Computed values

WC gives cubic columbium (Im-3m, No. 229) ((001)-plane biaxial strain: +0.75%) a density of states N(E) averaged over approximately EF ± 0.2 eV of 1.486 states/eV per atom and an average Fermi velocity of 5.678 10⁵ m/s.
DFT (LDA) predicts that orthorhombic Zr3CN2 (Immm, No. 71) has a density of states N(E) averaged over approximately EF ± 0.2 eV of 0.286 states/eV per atom.
rSCAN gives cubic CsNbS3 (cesium niobium sulfide) (Pm-3m, No. 221) a density of states N(E) averaged over approximately EF ± 0.2 eV of 0.370 states/eV per atom.
PW91 gives tetragonal Ta2NbC3 (tantalum niobium carbide) (I4/mmm, No. 139) a density of states N(E) averaged over approximately EF ± 0.2 eV of 0.288 states/eV per atom.
TPSS predicts that tetragonal zirconium trialuminide has a density of states N(E) averaged over approximately EF ± 0.2 eV of 0.268 states/eV per atom.
DFT-PBEsol predicts that rhombohedral MoCoNiSi3 (molybdenum cobalt nickel silicide) (R3m, No. 160) ((0001)-plane biaxial strain: +1.6%) has a density of states N(E) averaged over approximately EF ± 0.2 eV of 0.760 states/eV per atom, a total energy per atom referenced to zero strain of 6.564 meV per atom and a mean in-plane stress σ∥ (positive = tensile) of 4.566 GPa.
DFT-PBE predicts that TiNi3GeSi3 (Pm) (+3% biaxial strain in the (001) plane) has a density of states N(E) averaged over approximately EF ± 0.2 eV of 0.594 states/eV per atom, a total energy per atom referenced to zero strain of 10.36 meV per atom and a mean in-plane stress σ∥ (positive = tensile) of 3.678 GPa.
DFT (LDA) predicts that CoNi (P63/mmc) has a density of states N(E) averaged over approximately EF ± 0.2 eV of 1.047 states/eV per atom, an average Fermi velocity of 3.161 10⁵ m/s, a spin polarisation in the vicinity of the Fermi level of -69.08 % and a maximum atom-resolved spin moment of 1.633 Bohr magnetons. Experimentally, CoNi (alloy, Fm-3m) has an ordered moment of 1.8 μB (for Co, neutron diffuse scattering).
r2SCAN+rVV10 predicts that CdI2-type iridium ditelluride has a density of states N(E) averaged over approximately EF ± 0.2 eV of 0.555 states/eV per atom and an average Fermi velocity of 5.881 10⁵ m/s.
DFT-PBEsol predicts that tetragonal BaSrTa2O6 (barium strontium tantalum oxide) (P4/mmm, No. 123) (lattice parameters set to BaSrRu2O6 values) (remark: doubtful) has a density of states N(E) averaged over approximately EF ± 0.2 eV of 0.222 states/eV per atom.
LAK gives orthorhombic C2Si3 (Imm2, No. 44) a density of states N(E) averaged over approximately EF ± 0.2 eV of 0.304 states/eV per atom.
DFT (LDA) predicts that Re2Se3Te (P3m1) has a density of states N(E) averaged over approximately EF ± 0.2 eV of 0.856 states/eV per atom and a maximum atom-resolved spin moment of 0.000 Bohr magnetons.